Task: estimate the HSE result for the monoclinic CaYAgS₃(010) surface [P2₁/m, monoclinic] (slab thickness = 7.8 Å).
Answer: average nearest-neighbour interatomic distance 2.615 angstrom, distance between the top and bottom atomic planes of the slab 6.898 angstrom and shortest nearest-neighbor distance 2.507 angstrom

Task: estimate the mBJ result for neutral interstitial oxygen (Oᵢ) in tetragonal strontium tellurate [I4₁/a, tetragonal] (simulation box of 24 atoms).
Answer: calculated largest eigenvalue gap in the neighborhood of the Fermi level 3.200 eV and calculated occupied-unoccupied gap 3.200 eV

Task: estimate the HISS result for trigonal LaMnSbO₆ [P312, trigonal].
Answer: largest local spin magnetic moment μ_spin 2.797 Bohr magnetons

Task: estimate the r2SCAN+SOC result for the (11-20) surface of Mg4PtSi2 [R-3m] (4.4 Å film) (remark: doubtful: it includes the strain energy of another functional's geometry).
Answer: E_surf 0.91 J/m²

Task: estimate the PET-MAD-S 1.6 (machine-learned potential) result for monoclinic Hg₅S₂Se₃ [Cm, monoclinic].
Answer: polycrystalline shear modulus in the Voigt-Reuss-Hill approximation 13.03 GPa, Hill-averaged Young's modulus 35.90 GPa, ω_max(Γ) of the simulation cell 261.7 cm⁻¹, νH 0.378, polycrystalline P-wave velocity 2.944 km s⁻¹ and transverse wave speed cT in a polycrystalline solid 1.304 km s⁻¹

Task: estimate the r²SCAN result for TaNbC [P3m1].
Answer: a 3.121 angstrom and c 24.82 angstrom

Task: estimate the LDA result for the (11-20) surface of NiCu2Al [R3m] (7.9 Å film).
Answer: work function 4.34 eV

Q: What does r²SCAN give for a molybdenum substitutional on zirconium (MoZr) (site 2 of 4) in hexagonal Zr₃CN₂ [P6̄m2, hexagonal] (doped with 16.7% molybdenum)?
A: The a is 3.172 angstrom, the c is 16.60 angstrom, the average nearest-neighbor distance at the 6-coordinate dopant site is 2.215 angstrom and the relative change in volume per atom is -3.007 %.

Task: estimate the HSE result for Cs3RbBr4F4 [Amm2].
Answer: calculated band gap 3.90 eV

Q: What does r2SCAN+rVV10 give for an atomically thin sheet of Ta₂W₂MoS₁₀?
A: The electron affinity is 5.67 eV.

Q: What does r²SCAN give for tetragonal SrCaCoMoO₆ [I4̄, tetragonal]?
A: The ρ is 5.303 g/cc, the average nearest-neighbour interatomic distance is 2.048 angstrom, the a is 5.413 angstrom, the c is 8.091 angstrom, the Sr–neighbour distance averaged over the 12 closest atoms is 2.775 angstrom and the Ca–neighbour distance averaged over the 12 closest atoms is 2.767 angstrom.

Q: What does PET-OMat-S (machine-learned potential) give for the trigonal Hf₃TiAs₄(112̄0) surface [P3m1, trigonal] (slab thickness = 3.7 Å)?
A: The E_surf is 0.93 J/m².

Q: What does r²SCAN give for a carbon substitutional on nitrogen (CN) (next to 4 In and 2 Sc) in monoclinic YSc₃In₂N₆ [P2/m, monoclinic] (sublattice concentration 1/12)?
A: The net spin magnetization integrated over the cell is 1 Bohr magnetons and the largest local spin magnetic moment μ_spin is 0.269 Bohr magnetons.

Task: estimate the EV93 result for the (010) surface of Si4C3Ge [Pmc21] (11.3 Å film).
Answer: calculated Eg (direct) 0.775 eV

Q: What does GGA-PBEsol give for cubic TiIrCo₄ [F4̄3m, cubic]?
A: The total magnetic moment per atom is 0.97 μB/atom.

Q: What does SevenNet-l3i5 (machine-learned potential) give for orthorhombic RbSb [P2₁2₁2₁, orthorhombic]?
A: The volume per atom is 44.7 Å3/atom.
Experimentally, it has a volume of 42.17 Å³/atom (diffraction).